Calculated properties

DFT-PBE predicts that Ga$_3$Al$_4$As$_7$ in R3m (+2.25% [1$\bar{1}$00]/[0001] shear strain) has a hole mass (harmonic mean over directions) of 0.156 m_e, an energy relative to the unstrained cell of 1.352 meV/atom and a shear stress of 0.819 GPa. DFT-PBEsol predicts that Ag$_6$Mo in Fm$\bar{3}$m has a lattice constant a of 8.050 Å, a density of 9.463 g/cm³, a mean distance to the nearest neighbour of 2.846 Å, a shortest distance from Ag to its first shell of neighbours of 2.846 Å and a longest distance from Ag to its first shell of neighbours of 2.846 Å. DFT (LDA) gives Ni$_6$FeMn in P4/mmm a density of states within about 0.2 eV of the Fermi level of 0.903 states/eV per atom, a spin polarisation near the Fermi level of -17.16 % and a largest spin moment on one atom of 2.953 μB. DFT-PBEsol predicts that PbSnSeTe in P2$_1$/m (+2.4% equibiaxial strain in (100)) has a mean in-plane stress, positive in tension of 1.854 GPa. DFT (r2SCAN) gives AlAuTe$_2$ in R$\bar{3}$m a density of states within about 0.2 eV of the Fermi level of 0.390 states/eV per atom and a mean Fermi velocity of 7.273 10⁵ m/s. PET-MAD-S 1.6+D3(BJ) (machine-learned potential) gives BC$_2$N in P222$_1$ (under 6 GPa) a volume of 5.7 Å³/atom. SevenNet-0 (machine-learned potential) gives Y2HfGeO7 in Cm a formation energy of -3.10 eV/atom. DFT-PBE predicts that Pd$_2$Ge in P6$_3$/mmc (lattice fixed to that of Ni$_2$Ge) has a mean distance to the nearest neighbour of 2.401 Å and a mean distance from the Pd site to its first shell of neighbours of 2.597 Å. DFT-PBEsol predicts that Zn$_3$Hg$_2$SeTe$_4$ in Imm2 (+3% equibiaxial strain in (001)) has a volume of 29.9 Å³/atom. DFT-PBE gives V$_3$Hf$_2$Ge in P6$_3$/mmc a computed gap between filled and empty bands at the mesh's k-points, which can be wider than the band gap (0 if under 0.1 eV) of 0.00 eV. hybrid DFT (HSE06) gives an isolated sheet of ScSb$_3$Se$_2$Te$_4$ (remark: doubtful) an electron affinity of 3.92 eV. MACE-MPA-0 (machine-learned potential) predicts that AlGa$_2$InS$_6$ in R3 has an elastic constant C44 of 16.36 GPa, a Poisson's ratio (Hill average) of 0.375, a longitudinal speed of sound in a polycrystal of 5.260 km/s, a transverse speed of sound in a polycrystal of 2.350 km/s and an elastic Debye temperature of 293.8 K. optB86b-vdW gives CoMnY$_2$O$_6$ in P$\bar{6}$m2 (+2% equibiaxial strain in (11$\bar{2}$0)) (remark: not the ground state) a density of states within about 0.2 eV of the Fermi level of 0.413 states/eV per atom, a spin polarisation near the Fermi level of -69.23 % and a largest spin moment on one atom of 3.497 μB. When SbTaO4 (Pnna) is measured, the volume is 13.37 Å³/atom (diffraction). SevenNet-l3i5 (machine-learned potential) predicts that SbTaO$_4$ in Pmn2$_1$ has a volume of 14.5 Å³/atom. DFT-PBE predicts that Ni$_3$PtGe$_2$Si$_2$ in Pm (under 1.5 GPa) has a density of states within about 0.2 eV of the Fermi level of 0.329 states/eV per atom. Experimentally, MnTe (P63/mmc) has an ordered moment of 5 μB (NiAs type, for Mn). DFT-PBE gives α-manganese telluride (remark: not the ground state) a density of states within about 0.2 eV of the Fermi level of 0.661 states/eV per atom, a mean Fermi velocity of 3.884 10⁵ m/s, a spin polarisation near the Fermi level of -1.06 % and a largest spin moment on one atom of 3.807 μB.